With HSE06+D3(BJ), we obtain for ordered SnS₁.₅Se₀.₅ (space group #2) (-3.6% biaxial strain in the (001) plane, other dimensions held) a calculated band gap of 1.22 eV.
Calculations on WNi₇ (space group #187) (+3% uniaxial strain along [1-100]) with SOGGA11 yield a volume per atom of 12.3 Å^3/atom.
With hybrid DFT (HSE06), we obtain for ordered MgSnTe₀.₂₅S₀.₂₅Se₁.₅ (space group #8) a calculated band gap of 1.03 eV.
With BEEF-vdW, we obtain for TiWNiAl₅ (space group #3) a volume per atom of 14.8 Å^3/atom.
Calculations on CdSiN₂ (space group #122) (+2.4% biaxial strain in the (001) plane, other dimensions held) with DFT (r2SCAN) yield a conduction-band effective mass of 0.29 m₀.
With hybrid DFT (HSE06), we obtain for fct PtCo (remark: not the ground state) a density of states within about 0.4 eV of the Fermi energy of 0.338 states/eV per atom and a maximum spin magnetic moment on a single atom of 2.351 μB. Measurements on it find an ordered moment of 1.7 μB (for Co, on a powder).
Calculations on Ne (space group #229) with r2SCAN+D3(BJ) (remark: doubtful: two programs disagree under rVV10) yield a harmonic mean of the directional hole effective masses of 5.629 m₀.
Calculations on V₂GaSi (space group #194) with DFT (r2SCAN) yield a density of states within about 0.2 eV of the Fermi energy of 0.849 states/eV per atom, a VRH shear modulus G of 49.01 GPa, a Young's modulus (Voigt–Reuss–Hill average) of 131.0 GPa, a single-crystal elastic constant C11 of 154.8 GPa, a single-crystal elastic constant C12 of 117.4 GPa and a single-crystal elastic constant C13 of 117.6 GPa.
With DFT-PBEsol, we obtain for BePb₃Te₃S (space group #160) (on the lattice of BeHg3Te3S) a density of states within about 0.2 eV of the Fermi energy of 0.393 states/eV per atom.
Calculations on Te₂O₃F₂ (space group #2) (+3.6% uniaxial strain along [100]) with r2SCAN+D3(BJ) yield a longest Te–neighbour distance in the first coordination sphere of 2.509 angstrom and a mean ε_trans of -0.922 %.
Calculations on CsTiSe₂ (space group #15) with DFT-PBEsol yield a volume per atom of 34.0 Å^3/atom.
With PBEsol+DMFT, we obtain for CoPd₂ (space group #71) (+2.25% biaxial strain in the (001) plane, other dimensions held) a maximum long-time d-shell magnetic moment in the paramagnetic phase of 1.902 μB and a largest instantaneous d-shell magnetic moment of 2.000 μB.
Calculations on C₄Cl₃CoO₄Si (space group #146) with CHGNet 0.3.0+D3(BJ) (machine-learned potential) yield a volume per atom of 18.8 Å^3/atom.
Calculations on PtNi₃S₆ (space group #146) with SOGGA yield a density of states within about 0.4 eV of the Fermi energy of 0.579 states/eV per atom.
With DFT-PBEsol, we obtain for YCu4Al2 (space group I4/mmm) a formation energy of -0.36 eV atom⁻¹.
Calculations on HfFePd6 (space group P4/mmm) (-2.4% biaxial strain in the (001) plane) with HSE12s yield a density of states within about 0.2 eV of the Fermi energy of 0.189 states/eV per atom, a near-EF spin polarization of -3.52 % and a maximum spin magnetic moment on a single atom of 4.074 μB.